DFT results

HSE12s predicts that Zr<sub>4</sub>CSb<sub>2</sub>As (P-3m1) has a calculated band gap of 0.0 eV.
rVV10 gives a freestanding sheet of GaGeSe (R-3m) (layer count 1) a calculated band gap of 0.3 eV.
GGA-PBEsol predicts that Mg<sub>3</sub>La<sub>4</sub>Co<sub>2</sub>(110) (P2/m) (slab thickness = 13.2 Å) has a calculated band gap of 0.0 eV.
HSE predicts that AgInSn(110) (F-43m) (slab thickness = 9.3 Å) has a calculated band gap of 0.0 eV.
vdW-DF-C09 gives Bi<sub>6</sub>Se<sub>4</sub>S<sub>2</sub>Te<sub>3</sub> (P-1) a calculated band gap of 1.0 eV.
optPBE-vdW gives a (10-10) surface slab of Zr<sub>6</sub>VGa<sub>2</sub> (thickness ≈ 13 Å, indices referred to the ordered cell) a calculated band gap of 0.0 eV.
r2SCAN+SOC predicts that the (001) surface of Zr6NbRh5 (Immm) (13.7 Å film) has a calculated band gap of 0.0 eV.
HSE predicts that a (010) film of Cu5Sb (about 8 Å thick, with Pb for the outermost Sb) has a calculated band gap of 0.0 eV.
PBE0@PBE predicts that a freestanding sheet of BiSb<sub>3</sub>Te<sub>6</sub> (Pm) (2-layer) has a calculated band gap of 1.3 eV. When bulk BiSb3Te6 (alloy, R-3m) is measured, the band gap is 0.17 eV (FTIR absorption edge).
LDA+U predicts that a (100) surface slab of Pb<sub>2</sub>SnS<sub>3</sub> (approx. thickness: 8 Å, orientation: {110} (parent cubic basis)) has a calculated band gap of 1.1 eV.
r2SCAN+rVV10 predicts that Hf<sub>2</sub>ZrNi<sub>2</sub>Pd<sub>2</sub>As<sub>4</sub> (Fmm2) has a calculated band gap of 0.4 eV.
GGA-PBEsol predicts that the (101) surface of Y5Sn3 (I4/mcm) (8.1 Å film) has a calculated band gap of 0.0 eV.
evGW0@PBEsol gives As2Se3 (P-3m1) a calculated band gap of 0.7 eV. In the lab, As2Se3 (amorphous) shows an optical gap of 1.76 eV (298 K, Tauc gap).
HSE12 gives Ag<sub>2</sub>CdGeS<sub>4</sub>(100) (I-42m) (slab thickness = 8.4 Å) a calculated band gap of 1.7 eV. Experiment gives bulk Ag2CdGeS4 (orthorhombic, Pna2_1, Pna21) a band gap of 2.32 eV.
M06-SX gives Al2InGa5As7Sb (Pm) a calculated band gap of 0.5 eV.
HSE06+D3(BJ) predicts that Hf<sub>2</sub>VTe<sub>6</sub> (C2/m) has a calculated band gap of 0.0 eV.
rev-vdW-DF2 gives IrPt2Sn4 (R-3m) a calculated band gap of 0.0 eV.
HSE gives PbSn2ZnSe3S (P1) a calculated band gap of 1.1 eV.
GGA-PBEsol predicts that Ba<sub>3</sub>IrO<sub>7</sub>(100) (P4/mbm) (slab thickness = 3.9 Å) has a calculated band gap of 0.0 eV.
GGA-PBEsol gives GdLa<sub>2</sub>O<sub>3</sub>(10-10) (P-3m1) (slab thickness = 6.1 Å) a calculated band gap of 0.0 eV.
HSE06@PBE predicts that tetragonal germanium dioxide(100) (slab thickness = 8.9 Å) has a calculated band gap of 4.0 eV. Experiment gives bulk GeO2 (rutile, P42/mnm) a band gap of 4.68 eV (10 K, optical absorption).
HSE gives the (010) surface of CaGa4 (C2/m) (9.1 Å film) a calculated band gap of 0.0 eV.
r²SCAN predicts that Hf<sub>2</sub>Zr<sub>4</sub>CO<sub>2</sub> (C2/m) has a calculated band gap of 0.0 eV.
r²SCAN gives InTeS<sub>2</sub>(10-10) (R-3m) (slab thickness = 10.9 Å) a calculated band gap of 0.0 eV.